Calculated properties

With HSE06, we obtain for CaLaAlHfO6 (space group Pc, monoclinic) a calculated lowest direct bandgap of 6.44 eV.
Calculations on CuAuAl2O4 (copper gold aluminum oxide) (space group R-3m, rhombohedral) with HSE06 yield a calculated lowest direct bandgap of 2.75 eV, a calculated E_g^SOC of 2.14 eV, a theoretical density of 7.45 g/cm³ and an E_hull (compound itself excluded from the hull) of 88 meV atom⁻¹.
Calculations on TeSe5 (space group C2, monoclinic) with HSE06 yield a calculated lowest direct bandgap of 1.49 eV and a calculated E_g^SOC of 1.32 eV.
Calculations on SbC2N2F5 (space group Cmcm, orthorhombic) with HSE06 yield a calculated lowest direct bandgap of 6.31 eV and a calculated E_g^SOC of 6.28 eV.
With HSE06, we obtain for MgZn2SnPN5 (space group P21) a calculated lowest direct bandgap of 3.09 eV and a calculated E_g^SOC of 3.01 eV.
With HSE06, we obtain for Li2Cu2Mg2PH4Cl9 (space group P1) a calculated lowest direct bandgap of 4.17 eV.
Calculations on PbTi2O6 (lead titanium oxide) (space group C2/m, monoclinic) with HSE06 yield a calculated lowest direct bandgap of 2.70 eV, a calculated E_g^SOC of 2.38 eV, a theoretical density of 6.18 g/cm³ and an E_hull (compound itself excluded from the hull) of 33 meV atom⁻¹.
Calculations on NaSrGaO3 (sodium strontium gallium oxide) (space group Pna21, orthorhombic) with HSE06 yield a calculated lowest direct bandgap of 4.63 eV and a calculated E_g^SOC of 4.62 eV.
Calculations on MgBe3Te4 (space group I-42m) with HSE06 yield a calculated lowest direct bandgap of 2.73 eV.
With HSE06, we obtain for CsTaSe3 (cesium tantalum selenide) (space group P63mc, hexagonal) a calculated lowest direct bandgap of 0.54 eV and a calculated E_g^SOC of 0.54 eV.
With r2SCAN+rVV10, we obtain for Tl2Te (space group P-3m1) a calculated lowest direct bandgap of 1.04 eV.
Calculations on K2Li2BaNiAs2S2 (space group Pmma, orthorhombic) with HSE06 yield a calculated lowest direct bandgap of 1.50 eV and a calculated E_g^SOC of 1.50 eV.
With HSE06, we obtain for RhBO3 (space group R-3c, rhombohedral) a calculated lowest direct bandgap of 3.28 eV, a theoretical density of 6.03 g/cm³ and an E_hull (compound itself excluded from the hull) of -57 meV atom⁻¹.
Calculations on Pb3O4 (lead oxide) (space group P21/c, monoclinic) with HSE06 yield a calculated lowest direct bandgap of 2.99 eV.
Calculations on GdNbO4 (gadolinium niobium oxide) (space group I41/amd, tetragonal) with HSE06 yield a calculated lowest direct bandgap of 5.73 eV. In experiments on GdNbO4 (C2/c), the optical gap is 4.93 eV (from a fit that allows for excitons, at an unstated temperature, by diffuse reflectance, on a powder).
With HSE06, we obtain for CuGaSiTe4 (space group I-4, tetragonal) a calculated lowest direct bandgap of 0.92 eV.
Calculations on HgZn6Ga2S9Cl2 (space group Imm2, orthorhombic) with HSE06 yield a calculated lowest direct bandgap of 2.66 eV and a calculated E_g^SOC of 2.65 eV.
Calculations on Ba2TiO3(O2) (space group P212121, orthorhombic) with HSE06 yield a calculated lowest direct bandgap of 5.78 eV and a calculated E_g^SOC of 5.74 eV.
Calculations on wurtzite-stannite Li2CdGeS4 with HSE06 yield a calculated lowest direct bandgap of 3.51 eV and a calculated E_g^SOC of 3.49 eV. When Li2CdGeS4 (Pmn21) is measured, the optical gap is 3.1 eV (diffuse-reflectance spectroscopy) and the band gap is 3.1 eV (powder, diffuse reflectance).
With HSE06, we obtain for HgCd3O2F4 (space group Ibca, orthorhombic) a calculated lowest direct bandgap of 3.00 eV and a calculated E_g^SOC of 2.97 eV.
Calculations on Li4Cd2P2Se (space group P-3m1) with HSE06 yield a calculated lowest direct bandgap of 2.07 eV.
Calculations on Bi2Ti3O9 (space group Ima2) with HSE06 yield a calculated lowest direct bandgap of 3.77 eV and a calculated E_g^SOC of 3.57 eV.
Calculations on RbYTeSe (space group R3m, rhombohedral) with r2SCAN yield a calculated lowest direct bandgap of 2.64 eV and a calculated E_g^SOC of 1.55 eV.
With HSE06, we obtain for Cd3TeS2 (space group P3m1, trigonal) a calculated lowest direct bandgap of 0.76 eV and a calculated E_g^SOC of 0.45 eV.
Calculations on ordered Ga0.25Al0.75N (space group I-42m, tetragonal) with r2SCAN yield a calculated lowest direct bandgap of 3.99 eV. As measured, Ga0.25Al0.75N (alloy, wurtzite, P63mc) has a band gap of 5.25 eV (film, 300 K, deep-UV photoluminescence).
With r2SCAN, we obtain for CsPaO3 (space group Pm-3m) a calculated lowest direct bandgap of 3.32 eV.
With HSE06, we obtain for In2Ti2O7 (indium titanium oxide) (space group Fd-3m, cubic) a calculated lowest direct bandgap of 2.25 eV and a calculated E_g^SOC of 2.03 eV.
Calculations on ordered In0.5Ga0.5Te (space group Pbca, orthorhombic) with HSE06 yield a calculated lowest direct bandgap of 1.30 eV and a calculated E_g^SOC of 1.18 eV.
With HSE06, we obtain for ZnSnN2 (zinc tin nitride) (space group P31m, trigonal) a calculated lowest direct bandgap of 0.72 eV and a calculated E_g^SOC of 0.72 eV.
Calculations on Ca5O4S (space group R-3m, rhombohedral) with HSE06 yield a calculated lowest direct bandgap of 3.63 eV.
Calculations on BiInF8 (bismuth indium fluoride) (space group C2/c, monoclinic) with HSE06+D3 yield a calculated lowest direct bandgap of 5.10 eV, a calculated E_g^SOC of 5.14 eV, a theoretical density of 4.62 g/cm³ and an E_hull (compound itself excluded from the hull) of 7 meV atom⁻¹.
Calculations on BaCaMgP2 (barium calcium magnesium phosphide) (space group Cmc21, orthorhombic) with LAK yield a calculated lowest direct bandgap of 1.53 eV and a calculated E_g^SOC of 1.36 eV.